Q: What does r²SCAN give for CuSc3O6 (Ibca)?
A: The calculated least direct gap is 0.95 eV.

Q: What does HSE06 give for BaSi2O5 (Cmce)?
A: The calculated least direct gap is 5.90 eV.

Q: What does HSE06 give for BeB2O4 (Cc)?
A: The calculated least direct gap is 9.97 eV, the density is 3.17 g/cm³ and the energy above competing phases is 21 meV/atom.

Q: What does HSE06 give for Ag8MnIn7Te12Se3I (P1)?
A: The calculated least direct gap is 1.07 eV.

Q: What does r²SCAN give for Ag2B4O7 (P31m) (nonmagnetic calculation)?
A: The calculated least direct gap is 1.43 eV.

Task: estimate the r²SCANh result for KTiON (Pca21).
Answer: calculated least direct gap 3.74 eV, density 2.99 g/cm³ and energy above competing phases 17 meV/atom

Q: What does HSE06 give for ZnBe4Se5 (I-4)?
A: The calculated least direct gap is 4.09 eV and the calculated band gap with spin-orbit coupling is 3.44 eV.

Q: What does HSE06 give for CuInTiS3 (Cmcm)?
A: The calculated least direct gap is 0.41 eV and the calculated band gap with spin-orbit coupling is 0.37 eV.

Q: What does r²SCAN give for CuMgHgAlTe4 (I-4)?
A: The calculated least direct gap is 1.29 eV.

Task: estimate the HSE06 result for InSbSe (P3m1).
Answer: calculated least direct gap 0.05 eV and calculated band gap with spin-orbit coupling 0.00 eV

Task: estimate the HSE06 result for CuMg2InSe4 (Cm).
Answer: calculated least direct gap 1.03 eV

Task: estimate the HSE06 result for CaCdO2 (P4/mmm).
Answer: calculated least direct gap 2.79 eV, calculated band gap with spin-orbit coupling 1.78 eV, density 5.73 g/cm³ and energy above competing phases 1 meV/atom
Experiment gives Cd0.5Ca0.5O (alloy, Fm-3m) an optical gap of 2.83 eV.

Task: estimate the HSE06 result for α-Na2S2 (P-62m).
Answer: calculated least direct gap 2.84 eV

Task: estimate the HSE06 result for As2O5 (P21/c).
Answer: calculated least direct gap 3.31 eV, calculated band gap with spin-orbit coupling 3.28 eV, density 4.76 g/cm³ and energy above competing phases 64 meV/atom
Experiment gives As2O5 (phase not stated) a density of 4.32 g/cm³ (amorphous powder).

Task: estimate the HSE06 result for BaAgHgAlS4 (I-4).
Answer: calculated least direct gap 1.98 eV, calculated band gap with spin-orbit coupling 1.24 eV, density 5.17 g/cm³ and energy above competing phases 22 meV/atom

Task: estimate the HSE06 result for PaO(BO3) (P-1).
Answer: calculated least direct gap 4.02 eV

Task: estimate the HSE06 result for delafossite CuGaO2 (R-3m).
Answer: calculated least direct gap 3.82 eV and calculated band gap with spin-orbit coupling 2.45 eV
In experiments on it, the band gap is 2.55 eV (powder, optical absorption). In experiments on CuGaO2 (Pna21), the band gap is 1.47 eV (powder, diffuse reflectance absorption edge).

Q: What does HSE06 give for La2UO6 (Fddd)?
A: The calculated least direct gap is 3.31 eV, the density is 7.94 g/cm³ and the energy above competing phases is 9 meV/atom.

Task: estimate the HSE06 result for PdP2 (C2/c).
Answer: calculated least direct gap 1.44 eV, density 5.57 g/cm³ and energy above competing phases -205 meV/atom
When it is measured, the density is 5.631 g/cm³ (monoclinic, single crystal, X-ray density, single-crystal X-ray diffraction).

Task: estimate the HSE06 result for Mg2SeS (P4/mmm).
Answer: calculated least direct gap 3.14 eV and calculated band gap with spin-orbit coupling 2.95 eV

Q: What does HSE06 give for MgGeP2 (I-42d)?
A: The calculated least direct gap is 2.07 eV and the calculated band gap with spin-orbit coupling is 2.07 eV.
Experimentally, MgGeP2 (sphalerite, F-43m) has a band gap of 2.0 eV.

Q: What does HSE06 give for Al2Cr3O12 (R-3)?
A: The calculated least direct gap is 3.73 eV.

Q: What does HSE06 give for Cu2B2O3I2 (C2)?
A: The calculated least direct gap is 3.16 eV and the calculated band gap with spin-orbit coupling is 3.02 eV.

Q: What does HSE06+D3 give for Mg5TeSe3S (R3m)?
A: The calculated least direct gap is 2.24 eV and the calculated band gap with spin-orbit coupling is 1.14 eV.

Task: estimate the r²SCAN+rVV10 result for Cs2HgSe2 (Pbam).
Answer: calculated least direct gap 2.29 eV
In the lab, Cs2HgSe2 (Pbam) shows an optical gap of 3.0 eV (at an unstated temperature, by diffuse reflectance, on a powder).

Q: What does HSE06 give for HfZr3TiTcSe12 (P1)?
A: The calculated least direct gap is 0.88 eV.

Q: What does HSE06 give for NiMn3O8·4H2O (P-1)?
A: The calculated least direct gap is 2.34 eV.

Q: What does HSE06 give for Ba2In2O5 (Pbam)?
A: The calculated least direct gap is 2.63 eV.
When Ba2In2O5 (Ima2) is measured, the optical gap is 2.94 eV (at an unstated temperature, by diffuse reflectance spectroscopy, on a polycrystal).

Task: estimate the HSE06 result for BaLa2ZnTe5 (I4/mcm).
Answer: calculated least direct gap 0.75 eV

Task: estimate the HSE06 result for Li3Zn4GaAl2Si10S10 (C2/m).
Answer: calculated least direct gap 1.17 eV

Q: What does r²SCAN give for (H3O)Ti2O3(HF)F3·2H2O (P-1)?
A: The calculated least direct gap is 2.42 eV.

Q: What does HSE06 give for Al8CO4N4 (P1)?
A: The calculated least direct gap is 4.94 eV.